Crystal  Symmetry  System  measured  Method  Remark  Result
NaCu<sub>2</sub>InTiSe<sub>4</sub>  P-42m  -  -  HSE06 hybrid DFT  -  E<sub>f</sub> -0.79 eV per atom
CoPt5  Amm2  -  -  EAM (force field)  -  lowest zone-centre optic mode frequency (negative when imaginary) 55.58 cm⁻¹
TaAgCu  P4/nmm  -1.5% uniaxial strain along [100]  -  PBEsol+SOC  -  DOS near E<sub>F</sub> (about ±0.2 eV) 0.405 states/eV per atom
AgAl<sub>2</sub>S<sub>4</sub>  P-42m  biaxial ε<sub>∥</sub> = +1.5%, (001) plane  -  r2SCAN meta-GGA  -  cell volume per atom 22.4 A^3/atom
Y<sub>6</sub>Ru<sub>4</sub>ZnCd  P4/mmm  uniaxial strain ε = -2.25% along [001]  -  optPBE-vdW  -  theoretical bandgap energy 0.00 eV
Au<sub>2</sub>Ag<sub>6</sub>Bi  Immm  at a pressure of 3 GPa  -  DFT (PBEsol)  doubtful: the k-mesh, or the interpolation on it, may be too coarse  DOS near E<sub>F</sub> (about ±0.2 eV) 0.244 states/eV per atom
C6H12N2PdS4  P-1  at 1.5 GPa  -  rev-vdW-DF2  doubtful  electron effective mass m* 4.76 m₀
LiO2Br  Cmcm  -  -  rev-vdW-DF2  -  electron effective mass m* 1.14 m₀
NiLi8  I4/mmm  -  -  BEEF-vdW  -  DOS near E<sub>F</sub> (about ±0.2 eV) 0.453 states/eV per atom
La<sub>4</sub>Bi<sub>3</sub>Te  P2/c  biaxial ε<sub>∥</sub> = -0.5%, (100) plane  -  HSE06 hybrid DFT  -  DOS near E<sub>F</sub> (about ±0.4 eV) 0.274 states/eV per atom; E(ε) − E(0) 0.448 meV atom⁻¹; half-trace of the in-plane stress tensor (compression negative) -0.405 GPa
VNb<sub>2</sub>WSe<sub>8</sub>  Pmm2  -  -  DFT-LDA  doubtful  total magnetic moment per atom 0.10 μB per atom
Pd<sub>2</sub>PtGa<sub>2</sub>  C2  -  -  r2SCAN meta-GGA  -  E<sub>f</sub> -0.53 eV per atom
Ti<sub>5</sub>Nb<sub>4</sub>Ir  P4/mmm  -  -  DFT (PBEsol)  -  cell volume per atom 16.3 A^3/atom
MnRhNiGa  Pmmm  -  -  DFT-LDA  -  cell volume per atom 12.3 A^3/atom
TaIr3  R-3m  -  -  DFT (PBEsol)  -  lowest zone-centre optic mode frequency (negative when imaginary) 106.8 cm⁻¹
ZnPb<sub>2</sub>SnS<sub>4</sub>  C2/m  -  -  HSE06 hybrid DFT  -  theoretical bandgap energy 0.63 eV
orthorhombic silicon diselenide  Ibam  biaxial ε<sub>∥</sub> = +1.5%, (001) plane  -  DFT-LDA  doubtful: it relaxed to a cell whose proportions differ from the given one's by over 8%  E(ε) − E(0) 0.408 meV atom⁻¹; half-trace of the in-plane stress tensor (compression negative) 0.398 GPa
ordered SiAs<sub>0.5</sub>P<sub>0.5</sub>  Amm2  -  -  BEEF-vdW  doubtful: it includes the strain energy of another functional's geometry  E<sub>f</sub> 0.12 eV per atom
TaGeNi<sub>12</sub>Ga<sub>2</sub>  I4/mmm  biaxial ε<sub>∥</sub> = -3%, (001) plane  -  PET-MAD-S 1.6 (machine-learned potential)  -  E(ε) − E(0) 19.24 meV atom⁻¹; half-trace of the in-plane stress tensor (compression negative) -9.782 GPa
SnGeS<sub>2</sub>Se<sub>2</sub>  Cm  -  -  HSE06+D3  doubtful  hole effective mass (harmonic mean over directions) 0.579 m₀
LuAlB<sub>2</sub>O<sub>6</sub>  R-3  biaxial ε<sub>∥</sub> = +1.6%, (0001) plane  -  DFT (PBEsol)  -  cell volume per atom 9.6 A^3/atom
BaSe  P63/mmc  -  BaSe (Fm-3m): bulk modulus 39.6 GPa (298 K, isothermal)  PET-OMAD-S (machine-learned potential)  -  bulk modulus K 37 GPa
moganite (silica)  -  biaxial ε<sub>∥</sub> = -0.8%, (010) plane  unstrained SiO2 (C2/c): volume 12.67 Å³/atom (298 K, diffraction)  MACE-MPA-0 (machine-learned potential)  -  cell volume per atom 13.5 A^3/atom
LiZrRhSi  F-43m  -  -  r²SCAN-L  -  cell volume per atom 14.7 A^3/atom
C<sub>4</sub>H<sub>5</sub>N<sub>3</sub>O<sub>2</sub>  P1  -  -  HSE06+D3(BJ)  -  lowest zone-centre optic mode frequency (negative when imaginary) 66.38 cm⁻¹
BaAlAsPO<sub>8</sub>  P3m1  sheared by +1.8% between the [1-100] and [0001] axes  -  r2SCAN meta-GGA  -  ⟨d<sub>NN</sub>⟩ 1.727 Å; minimum first-shell coordination distance d<sub>min</sub> of As 1.662 Å; maximum distance from As to its first-shell neighbors 1.673 Å
AgCu<sub>2</sub>Bi<sub>4</sub>  R-3m  at a pressure of 6 GPa  -  HSE06 hybrid DFT  -  DOS near E<sub>F</sub> (about ±0.2 eV) 0.365 states/eV per atom
BaIrSiO<sub>6</sub>  P312  -  -  optB88-vdW  doubtful: it includes the strain energy of another functional's geometry  E<sub>f</sub> -2.12 eV per atom
Cs<sub>2</sub>CdGeO<sub>4</sub>  I-4  -  -  DFT (PBEsol)  -  density 5.565 g cm⁻³; ⟨d<sub>NN</sub>⟩ 2.138 Å; a-axis length 6.184 Å; length of lattice vector c 8.034 Å; average of the 4 shortest interatomic distances from the Cs site 3.021 Å
zinc aluminate spinel  -  biaxially strained by +3.6% in the (111) plane, cell otherwise fixed  -  r2SCAN meta-GGA  -  theoretical bandgap energy 4.03 eV
Mg<sub>2</sub>SnS<sub>2</sub>Te  I4/mmm  -  -  DFT (PBEsol)  -  cell volume per atom 23.1 A^3/atom
Sc<sub>4</sub>CoAg<sub>2</sub>Ga  R-3m  -  -  r2SCAN meta-GGA  -  DOS near E<sub>F</sub> (about ±0.2 eV) 0.630 states/eV per atom